IrNiSi4 (space group R-3m, rhombohedral) was studied in DFT-HSE06, where its lowest zone-center optical phonon frequency (negative if imaginary) equals 81.73 1/cm.

TiNbGaAl (space group Pmmm, orthorhombic) was studied in PET-OMat-S (machine-learned potential), where its lowest zone-center optical phonon frequency (negative if imaginary) equals 158.8 1/cm.

LuYInGa (space group P4mm, tetragonal) was studied in DFT-PBEsol, where its lowest zone-center optical phonon frequency (negative if imaginary) equals 85.98 1/cm.

NiAu3Al8 (space group Pm-3m, cubic) was studied in EAM (force field), where its lowest zone-center optical phonon frequency (negative if imaginary) equals -48.15 1/cm.

CsCuSe (space group Cmcm, orthorhombic) (-2.4% uniaxial deformation along [100]) was studied in MACE-MPA-0+D3(BJ) (machine-learned potential), where its lowest zone-center optical phonon frequency (negative if imaginary) equals 25.28 1/cm.

Within DFT-PBEsol, Y2HfN3 (space group P-3m1, trigonal) is found to have a lowest zone-center optical phonon frequency (negative if imaginary) of 109.1 1/cm.

Ca3Hf2O7 (space group I4/mmm, tetragonal) was studied in SevenNet-0 (machine-learned potential), where its lowest zone-center optical phonon frequency (negative if imaginary) equals -135.8 1/cm.

Li3Ti3Ir3SnSi2 (space group Imm2, orthorhombic) was studied in PET-OMAD-S (machine-learned potential), where its lowest zone-center optical phonon frequency (negative if imaginary) equals 83.13 1/cm.

SiO2 (space group Ibam, orthorhombic) was studied in DFT-PBEsol, where its lowest zone-center optical phonon frequency (negative if imaginary) equals -41.18 1/cm.

wurtzite BAs (space group P63mc) (+0.5% biaxial strain in the (10-10) plane) was studied in DFT-r2SCAN, where its lowest zone-center optical phonon frequency (negative if imaginary) equals 139.1 1/cm, its average lattice thermal conductivity at 300 K equals 1034 W/(m K), its lattice contribution to the thermal conductivity normal to the c axis at 300 K equals 1121 W/(m K), its c-axis component of the lattice thermal conductivity tensor at 300 K equals 860.1 W/(m K) and its average κL at 300 K (isotopically pure) equals 1190 W/(m K). Experimentally, unstrained BAs (F-43m) has a thermal conductivity of 1160 W/(m K) (295 K, time-domain thermoreflectance) and a thermal conductivity of 1320 W/(m K) (295 K). Experimentally, unstrained BAs (zincblende, F-43m) has a thermal conductivity of 1300 W/(m K) (single crystal, 298 K, nearly defect-free).

Within MACE-MPA-0 (machine-learned potential), CaRhSi (space group P4/nmm, tetragonal) is found to have a lowest zone-center optical phonon frequency (negative if imaginary) of 133.7 1/cm.

SrPt2Al9 (space group P6/mmm, hexagonal) was studied in MACE-MPA-0 (machine-learned potential), where its lowest zone-center optical phonon frequency (negative if imaginary) equals -80.03 1/cm.

Within DFT-PBEsol, AgCu5 (space group P4/mmm) is found to have a lowest zone-center optical phonon frequency (negative if imaginary) of 82.26 1/cm.

LiB (space group P63/mmc, hexagonal) was studied in DFT-PBEsol, where its lowest zone-center optical phonon frequency (negative if imaginary) equals 112.2 1/cm.

Ba3Sc4O9 (space group R-3, rhombohedral) was studied in DFT-r2SCAN (remark: doubtful: the cell's symmetry or starting geometry may have kept it from a lower structure), where its lowest zone-center optical phonon frequency (negative if imaginary) equals -56.16 1/cm and its average ε∞ equals 4.330.

TlGaSSe (space group P63mc, hexagonal) was studied in DFT (LDA), where its lowest zone-center optical phonon frequency (negative if imaginary) equals 14.79 1/cm.